formula & space group & case & method & remark & result & expt. \\
\hline
CuFeS2 & P-4m2 & on the lattice of CuAlS2 & LDA & - & density of states within about 0.2 eV of the Fermi level 0.992 states/eV per atom; mean Fermi velocity 2.835 10⁵ m/s; spin polarisation near the Fermi level -16.40 %; largest spin moment on one atom 1.497 μB & unstrained CuFeS2 (chalcopyrite, tetragonal, I-42d): ordered moment = 3.85 μB (for Fe, powder neutron diffraction) \\
Ti$_{4}$InN$_{2}$S & P$\bar{6}$m2 & - & PBEsol & - & density of states within about 0.2 eV of the Fermi level 0.514 states/eV per atom; shear modulus (Hill average) 112.2 GPa; Young's modulus (Hill average) 275.9 GPa; elastic constant C11 310.0 GPa; elastic constant C12 90.46 GPa; elastic constant C13 105.1 GPa & - \\
cubic SrTaO$_{3}$ & - & +3% biaxial strain parallel to (110) & PBEsol & - & density of states within about 0.2 eV of the Fermi level 0.235 states/eV per atom; energy relative to the unstrained cell 19.94 meV/atom; mean in-plane stress, positive in tension 8.101 GPa & - \\
Nb$_{2}$SnTe$_{6}$ & C2/m & - & r²SCAN+D3(BJ) & doubtful & density of states within about 0.2 eV of the Fermi level 0.484 states/eV per atom & - \\
Ir7Sb & Fm-3m & on the lattice of Pt7Sb & PBEsol & - & density of states within about 0.2 eV of the Fermi level 0.838 states/eV per atom & - \\
Mo$_{2}$GaC & P$\bar{6}$m2 & - & PBEsol & doubtful: the average over energy may be far from the value at the Fermi level itself, and can even change the other way & density of states within about 0.2 eV of the Fermi level 0.561 states/eV per atom & - \\
Ca$_{2}$MgHg$_{4}$Ga$_{3}$ & P$\bar{4}$m2 & - & HSE12+SOC & - & density of states within about 0.2 eV of the Fermi level 0.314 states/eV per atom & - \\
HfTa$_{2}$N & P4/nmm & - & PBEsol & - & density of states within about 0.2 eV of the Fermi level 0.641 states/eV per atom; shear modulus (Hill average) 81.70 GPa; Young's modulus (Hill average) 218.9 GPa; elastic constant C11 294.9 GPa; elastic constant C12 197.8 GPa; elastic constant C13 177.0 GPa & - \\